Task: estimate the LAK result for FeVO4 in Cmmm.
Answer: near-Fermi-level density of states (DOS, window half-width ≈ 0.2 eV) 0.360 states/eV per atom, electron spin polarization in an energy window around E_F -18.43 % and highest spin moment of any atom 1.599 Bohr magnetons
As measured, FeVO4 (P-1) has an ordered moment of 4.51 μB (for Fe, the largest of three sites, along the ellipse's major axis, at 2 K, by neutron diffraction).

Q: What does LDA give for beta-Bi2Pd ((001) biaxial strain, ε_∥ = +2.4%, ε_⊥ = 0)?
A: The near-Fermi-level density of states (DOS, window half-width ≈ 0.2 eV) is 0.409 states/eV per atom, the average electron speed at the Fermi level is 8.429 10⁵ m/s, the E_strained − E_unstrained is 15.30 meV per atom and the mean in-plane normal stress in the tension-positive convention is 4.033 GPa.

Q: What does GGA-PBE give for AuSn2Sb2 in Aea2 ((001)-plane biaxial strain: +2%) (remark: doubtful)?
A: The near-Fermi-level density of states (DOS, window half-width ≈ 0.2 eV) is 0.464 states/eV per atom.

Task: estimate the WC result for TiMoHf2 in Fm-3m.
Answer: near-Fermi-level density of states (DOS, window half-width ≈ 0.2 eV) 1.658 states/eV per atom, average electron speed at the Fermi level 3.541 10⁵ m/s, electron spin polarization in an energy window around E_F 18.55 % and highest spin moment of any atom 0.890 Bohr magnetons